Simulation summary

crystal	space group	case	method	remark	result	experiment
2H-TaS2	-	uniaxial strain ∥ [1-100]: +3%, transverse dimensions constant	HSE06+D3(BJ)	-	density of states N(E) averaged over approximately EF ± 0.2 eV 0.625 states/eV per atom; ΔE vs. the undeformed cell 10.99 meV/atom; uniaxial normal stress (compression negative) 6.563 GPa	-
GeBi2Te4	R-3m, No. 166	uniaxially strained by -1.5% along [1-100]	r²SCAN+rVV10	-	⟨ε⊥⟩ 0.484 %	-
Ta2V2CN	Imm2, No. 44	-	DFT-r2SCAN	-	volume per atom 12.5 Å³/atom	-
ScOI	C2/m	-	MACE-MPA-0+D3(BJ) (machine-learned potential)	-	volume per atom 22.0 Å³/atom	-
ordered AlP0.8As0.2	I-4m2, No. 119	at 1 GPa	DD-RSH-CAM	-	calculated smallest valence-to-conduction band gap at the same k-point 2.515 eV	-
Ti4BO	P2/m	-	DFT-HSE06	-	volume per atom 12.9 Å³/atom	-
AgAlS2	R-3m	-	DFT-r2SCAN	-	calculated energy band gap 2.14 eV	AgAlS2 (chalcopyrite, I-42d): band gap = 3.13 eV
orthorhombic NiGe	Pnma, No. 62	uniaxially strained by +1.5% along [010]	r²SCAN+rVV10	-	volume per atom 13.2 Å³/atom	unstrained NiGe (Pnma): volume = 13.40 Å³/atom (diffraction)
La2Sc2Sn2N	I4/mmm, No. 139	at the lattice parameters of La2Sc2Ge2N	DFT-r2SCAN	-	electron-phonon resistivity at 300 K 101.9 uOhm cm	-
D019 YAl3	P63/mmc	-	DFT-r2SCAN	-	volume per atom 19.6 Å³/atom	-
Fe2Pd4CuPt	Cmmm	at 4 GPa	EAM (force field)	without LO-TO splitting	top zone-centre optical mode 254 cm⁻¹	-
AuBPAs	Pmm2, No. 25	-	DFT-PBEsol	-	volume per atom 16.1 Å³/atom	-
Ba3GeO5	P-43m	-	rigid-ion Morse (force field)	-	lowest q = 0 optical phonon frequency ν_opt (minus sign if imaginary) 45.68 cm⁻¹	-
LiYS2	I41/amd, No. 141	-	DFT-HSE06	-	ΔHf -2.06 eV per atom	-
Y3PdAg2	P4/mmm	-	HISS	-	density of states N(E) averaged over approximately EF ± 0.4 eV 0.559 states/eV per atom	-
KIn3As2Te2	P-4m2, No. 115	-	DFT-r2SCAN	-	mass density 4.609 g/cm³; average distance from each atom to its closest neighbor 2.789 Å; a 4.421 Å; c-axis lattice parameter 14.54 Å; avg. NN distance at the K site (4 neighbors) 3.397 Å	-
Hf2ZrSSe5	P3m1, No. 156	-	OFR2	-	harmonic mean of the directional hole effective masses 0.284 m0	-
HfZrCS	P63mc	-	DFT-PBEsol	-	elastic stiffness coefficient c33 346.4 GPa; elastic stiffness coefficient c44 159.5 GPa; Hill-averaged Poisson ratio 0.216; polycrystalline longitudinal sound velocity 6.378 km s⁻¹; transverse wave speed cT in a polycrystalline solid 3.838 km s⁻¹; θD from the mean sound velocity 515.2 K	-
ordered Cd0.75Zn0.25Te	P-4m2, No. 115	-	DFT-r2SCAN	-	ΔHf -0.56 eV per atom	-
CuHg2AlS4	I-4, No. 82	-	DFT-r2SCAN	-	arithmetic mean of the Voigt and Reuss shear moduli 23.92 GPa; isotropic Young's modulus in the Voigt–Reuss–Hill (VRH) scheme 64.51 GPa; elastic stiffness coefficient c11 92.54 GPa; elastic stiffness coefficient c12 62.76 GPa; elastic stiffness coefficient c13 61.02 GPa	-
CrCo2	Immm, No. 71	-	DFT-PBEsol	doubtful	density of states N(E) averaged over approximately EF ± 0.4 eV 1.382 states/eV per atom	-
CaAg2Sn	P4/mmm, No. 123	-	DFT-HSE06	-	density of states N(E) averaged over approximately EF ± 0.2 eV 0.346 states/eV per atom; arithmetic mean of the Voigt and Reuss shear moduli 23.31 GPa; isotropic Young's modulus in the Voigt–Reuss–Hill (VRH) scheme 60.99 GPa; elastic stiffness coefficient c11 83.77 GPa; elastic stiffness coefficient c12 35.39 GPa; elastic stiffness coefficient c13 40.80 GPa	-
WMoRhCu	Pmmm, No. 47	at the lattice parameters of WMoRhPt	DFT-r2SCAN	-	density of states N(E) averaged over approximately EF ± 0.2 eV 0.951 states/eV per atom; Fermi-surface average of vF 3.607 10⁵ m/s; Drude plasma energy ħω_p averaged over directions 5.813 eV; bulk resistivity × MFP, directional mean 6.978 10⁻¹⁶ Ω m²	-
ScHf3N4	Cmmm, No. 65	at the lattice parameters of ScTi3N4	DFT-PBEsol	-	average distance from each atom to its closest neighbor 2.123 Å; avg. NN distance at the Hf site (6 neighbors) 2.135 Å	-
Na3Sr3P2Sb	P-62m, No. 189	-	DFT-PBEsol	doubtful	relative permittivity εr (electronic contribution, averaged over directions) 8.690; average lattice thermal conductivity at 300 K 1.657 W/(m K); κL (⊥ c, 300 K) 1.659 W/(m K); c-axis component of the lattice thermal conductivity tensor at 300 K 1.653 W/(m K); average lattice thermal conductivity of the isotopically pure crystal at 300 K 1.659 W/(m K); direction-averaged n(0) 2.948	-
Bi2OS2	Ibam	+1.5% shear strain between [100] and [001]	PET-OMAD-S+D3(BJ) (machine-learned potential)	-	ΔE vs. the undeformed cell 0.386 meV/atom; stress in shear 0.401 GPa	-
Ti3GeN2	P63/mmc, No. 194	-	DFT-r2SCAN	-	calculated energy band gap 0.00 eV	-
ordered AlTlS0.5Se1.5	P3m1, No. 156	-	DFT-PBEsol	-	elastic stiffness coefficient c44 28.31 GPa; Hill-averaged Poisson ratio 0.266; polycrystalline longitudinal sound velocity 3.758 km s⁻¹; transverse wave speed cT in a polycrystalline solid 2.122 km s⁻¹; θD from the mean sound velocity 249.4 K	-
Ti2Zn	P63/mmc, No. 194	-	DFT-r2SCAN	doubtful: a missing or small moment may come from starting with too little spin, or none	ΔHf -0.12 eV per atom	-
MgPbSn2Te4	P2/m, No. 10	-	DFT-HSE06	doubtful: the gap is so narrow that the bands may be inverted	harmonic mean of the directional hole effective masses 0.064 m0	-
Ba2InAlO5	Imma, No. 74	-	DFT-PBEsol	-	volume per atom 15.1 Å³/atom	Ba2InAlO5 (P63/mmc): volume = 15.78 Å³/atom (diffraction)
NbNi2	P6/mmm	-	rMS-RPBEl	-	ΔHf -0.15 eV per atom	-